PET-OMat-S (machine-learned potential) predicts that LuAuGe (P6<sub>3</sub>mc) (+0.75% [11-20] uniaxial strain) has a volume of 20.3 Å³/atom. Experiment gives unstrained LuAuGe (P63mc) a volume of 19.68 Å³/atom (diffraction). SevenNet-0 (machine-learned potential) predicts that NbZr<sub>2</sub>TiSi<sub>4</sub> (Pm) has a volume of 16.5 Å³/atom. GFN1-xTB (tight binding) gives W4S3Se5 (P3m1) (P3m1 order with 15% unlike pairs) a volume of 18.1 Å³/atom. rev-vdW-DF2 gives rock-salt stannous selenide (Fm-3m) a volume of 27.4 Å³/atom. In the lab, it shows a volume of 27.27 Å³/atom (diffraction). PBE+D3(BJ) gives SrH<sub>4</sub>O<sub>3</sub> (Pmc2<sub>1</sub>) a volume of 9.3 Å³/atom. RPBE predicts that WGeO<sub>4</sub> (I-4m2) has a volume of 14.8 Å³/atom. MACE-MPA-0 (machine-learned potential) gives cubic perovskite lanthanum cobaltate a volume of 11.7 Å³/atom. Experiment gives LaCoO3 (Pm-3m) a volume of 11.15 Å³/atom (diffraction). MACE-MPA-0 (machine-learned potential) gives Ti<sub>6</sub>CN<sub>5</sub> (C2/m) ((100) in-plane biaxial strain of -1%) a volume of 9.4 Å³/atom. DFT (PBE) predicts that SrNi<sub>2</sub>Ge<sub>2</sub> (I4/mmm) (+1% [001] uniaxial strain) has a volume of 18.3 Å³/atom. GFN1-xTB (tight binding) predicts that Ge<sub>3</sub>Si<sub>7</sub> (R3m) (pressurized to 3 GPa) has a volume of 21.8 Å³/atom. PET-OMAD-S (machine-learned potential) gives YInAl<sub>2</sub>N<sub>4</sub> (P2/m) a volume of 10.8 Å³/atom. DFT (r2SCAN) predicts that MgCdSe2 (R3m) (-1% biaxial strain in the (10-10) plane) has a volume of 27.3 Å³/atom. PET-OMAD-S (machine-learned potential) predicts that CaZrPd2Pb (Cmmm) has a volume of 20.6 Å³/atom. Stillinger-Weber (force field) predicts that Cd4S3Se (P3m1) (-0.5% biaxial strain in the (0001) plane) has a volume of 25.3 Å³/atom. DFT (PBE) gives cubic perovskite lead(II) titanate (relaxed from Pm-3m) a volume of 12.5 Å³/atom. In the lab, PbTiO3 (P4mm) shows a volume of 12.66 Å³/atom (90 K, diffraction). DFT (PBEsol) predicts that AuMnSb (I-4m2) has a volume of 21.5 Å³/atom. Experiment gives AuMnSb (F-43m) a volume of 21.58 Å³/atom (diffraction). PET-OMat-S (machine-learned potential) gives HfTi<sub>3</sub>AlN<sub>3</sub> (P-3m1) (+2.4% [0001] uniaxial strain) a volume of 12.2 Å³/atom. PET-OMat-S+D3(BJ) (machine-learned potential) predicts that CsAuTe (Pmma) has a volume of 39.2 Å³/atom. In experiments on it, the volume is 39.55 Å³/atom (diffraction). PET-OMAD-S (machine-learned potential) predicts that Nb<sub>4</sub>VC<sub>5</sub> (R-3m) has a volume of 10.6 Å³/atom. rev-vdW-DF2 predicts that α-SnS (Pnma) has a volume of 24.6 Å³/atom. When SnS (Pnma) is measured, the volume is 24.19 Å³/atom (diffraction). rVV10 gives MgSn2ZnO4 (P4mm) a volume of 15.5 Å³/atom. PET-OMAD-S (machine-learned potential) predicts that ScTlS<sub>2</sub> (P6<sub>3</sub>/mmc) has a volume of 22.2 Å³/atom. DFT (PBEsol) gives NaCl-type gadolinium monosulfide a volume of 21.0 Å³/atom. DFT (r2SCAN) gives WMoO<sub>6</sub> (P4mm) a volume of 14.0 Å³/atom. DFT (PBEsol) predicts that HfTaSi<sub>2</sub> (R-3m) has a volume of 17.5 Å³/atom. DFT (PBE) predicts that Si<sub>5</sub>GeSb<sub>8</sub> (Cc) has a volume of 30.7 Å³/atom. DFT (PBE) gives Sc4InAlN6 (C2/m) (+2% uniaxial strain along [001]) a volume of 11.4 Å³/atom. GFN1-xTB (tight binding) predicts that WMo3S6Se2 (Cm) (+3% biaxial strain in the (100) plane) (remark: doubtful: it relaxed to a cell whose proportions differ from the given one's by over 8%) has a volume of 19.0 Å³/atom. DFT (PBEsol) predicts that BaTiO3 (Amm2) (-1.2% biaxial strain in the (001) plane) has a volume of 12.6 Å³/atom. Experiment gives unstrained BaTiO3 (Amm2) a volume of 12.87 Å³/atom (diffraction). SevenNet-l3i5+D3(BJ) (machine-learned potential) predicts that ScZnInO4 (R3m) (-1.6% uniaxial strain along [11-20]) has a volume of 12.8 Å³/atom. DFT (PBE) gives L1₀-ordered AgAu a volume of 18.0 Å³/atom. PET-OMAD-S (machine-learned potential) predicts that Ag3Cu3Sn2 (Pm) has a volume of 16.1 Å³/atom.